DFT results

Formula, Symmetry, Case, Functional, Remark, Result, observed
NbTi5C6, P2/m, "neutral C vacancy (site 2 of 4), 24-atom cell, from the pure elements", DFT-HSE06, doubtful: it includes the strain energy of another functional's geometry, formation energy E_f 1.09 eV, -
Mg3Cd3STe5, P3m1, "In substituting for Cd (next to 3 S and 1 Te), 1 in 12", DFT-r2SCAN, "doubtful: the moment doesn't fit the electron count, so bands are partly filled on this k-mesh", total spin magnetic moment of the cell 0.556 μB; max. atomic spin moment m_s 0.136 μB, -
Yb4As3, No. 220, "neutral interstitial N atom (N(i)), 28-atom supercell", SCAN, -, density of electronic states g(E) within roughly 0.4 eV on either side of the Fermi level 0.444 states/eV per atom, -
RhIrPt2, No. 22, -, PBEsol+DMFT, -, maximum long-time d-shell magnetic moment in the paramagnetic phase 0.153 μB; maximum equal-time d-shell moment 1.294 μB; mass enhancement m*/m 1.075, -
InAl5Sb6, No. 156, "Sn dopant on an In site (Sn(In)), 1-in-4 replacement", SevenNet-l3i5 (machine-learned potential), -, substitutional energy 0.46 eV, -
ZnIr2Sn2, No. 164, -, DFT (LDA), doubtful: it includes the strain energy of another functional's geometry, enthalpy of formation -0.19 eV per atom, -
ScAuAl, No. 190, "Zn dopant on an Au site (Zn(Au)) (next to 6 Al and 3 Sc), 1-in-12 replacement", vdW-DF3-opt2, doubtful: it includes the strain energy of another functional's geometry, substitutional energy 1.03 eV, -
SnMoO4, No. 109, "(1 1 0) surface plane, 4.7 Å slab", DFT-HSE06, not the ground state, VBM depth below vacuum 7.30 eV, -
CaZrFe4Si4, No. 123, "neutral Zr vacancy (V(Zr)), 40-atom supercell", OFR2, doubtful, density of electronic states g(E) within roughly 0.4 eV on either side of the Fermi level 0.781 states/eV per atom; total spin magnetic moment of the cell 10.88 μB, -
Fe4Pd4Ni, I4/mmm, "(001) surface, 3.6 Å film", DFT-HSE06, -, computed band-gap energy 0.00 eV, -
In6ReSe7, No. 1, dopants far apart, DFT-r2SCAN, -, computed maximum bandgap in the neighbourhood of the Fermi energy 0.379 eV; computed highest occupied to lowest unoccupied eigenvalue gap 0.379 eV, -
BaInTaO5, No. 15, -, r²SCAN+D3(BJ)-ATM, -, electron effective mass m* 0.46 m_e, -
WRh3, No. 194, "Cr dopant on a Rh site (Cr(Rh)), 1-in-18 replacement", SevenNet-0 (machine-learned potential), -, substitutional energy 0.63 eV, -
CaPd7, No. 225, -, SCAN+rVV10, -, density of electronic states g(E) within roughly 0.4 eV on either side of the Fermi level 1.127 states/eV per atom, -
Zr4O4TeS3, No. 107, -, rev-vdW-DF2, -, volume 16.6 A^3/atom, -
NaInSi2O6, No. 15, "B dopant on a Si site (B(Si)), 1-in-8 replacement", DFT-PBEsol, -, total spin magnetic moment of the cell 1 μB; max. atomic spin moment m_s 0.424 μB, -
Ca4Sb2N, -, "(100)-oriented slab, about 10 Å thick, orientation given in the ordered crystal's axes, with barium in place of the outermost calcium", DFT-PBEsol, -, density of electronic states g(E) within roughly 0.2 eV on either side of the Fermi level 0.884 states/eV per atom, -
Sr2Ti2As2OF2, No. 139, "(1 0 0) surface plane, 6.0 Å slab", DFT-PBEsol, -, work function 3.16 eV, -
D019 WCo3, -, "Sn dopant on a Co site (Sn(Co)), 1-in-18 replacement", PET-OMat-S (machine-learned potential), -, substitutional energy 1.90 eV, -
CdZn3S4, No. 8, "(0 1 0) surface plane, 7.7 Å slab", DFT (LDA), -, computed minimum vertical band gap 2.221 eV, "Cd0.25Zn0.75S (alloy, P63mc): band gap 3.2 eV (film, optical absorption)"
La2RuPd, No. 225, "(1 1 0) surface plane, 12.6 Å slab", r²SCAN+SOC, -, work function 3.04 eV, -
NpAsS, P4/nmm, "(100) surface, 7.6 Å film", DFT-r2SCAN, -, work function 3.64 eV, -
TaNb3N4, No. 38, "neutral Nb vacancy (V(Nb)) (site 3 of 3), vs. pure elements, 24 atoms/cell", DFT-PBEsol, -, formation energy E_f 3.69 eV, -
SrTiF6, No. 225, "In dopant on a Ti site (In(Ti)), 1-in-4 replacement", EV93, -, computed maximum bandgap in the neighbourhood of the Fermi energy 4.833 eV; computed highest occupied to lowest unoccupied eigenvalue gap 0.000 eV, -
Nb5MoC3N3, No. 156, -, GAM, -, density of electronic states g(E) within roughly 0.4 eV on either side of the Fermi level 0.392 states/eV per atom, -
SrYSe2F, P4/nmm, "(101) surface, 7.8 Å film", DFT-PBEsol, -, VBM depth below vacuum 4.06 eV, -
LiLa2NbO6, No. 14, -, DFT-PBEsol, -, enthalpy of formation -3.12 eV per atom, -
Ru2AuAl3, No. 123, -, SevenNet-0 (machine-learned potential), -, elastic constant C44 25.32 GPa; Poisson's ratio from the Hill-averaged bulk and shear moduli 0.379; longitudinal wave velocity of the polycrystalline aggregate 4.451 km s⁻¹; transverse sound velocity v_t of the polycrystalline aggregate 1.966 km s⁻¹; Debye characteristic temperature from elastic data 271.6 K, -
Sc4TiN4, No. 87, "(1 0 0) surface plane, 3.5 Å slab", WC, doubtful: it includes the strain energy of another functional's geometry, surface energy per unit area 2.08 J/m^2, -
Zn3PbS4, Pm-3m, -, DFT-HSE06, doubtful: it includes the strain energy of another functional's geometry, enthalpy of formation -0.42 eV per atom, -
Rh2B, No. 62, "(0 1 0) surface plane, 3.8 Å slab", vdW-DF-cx, -, work function 4.95 eV, -
CdNiF4, Cmmm, "(100) surface, 10.4 Å film", DFT-r2SCAN, -, VBM depth below vacuum 7.69 eV, -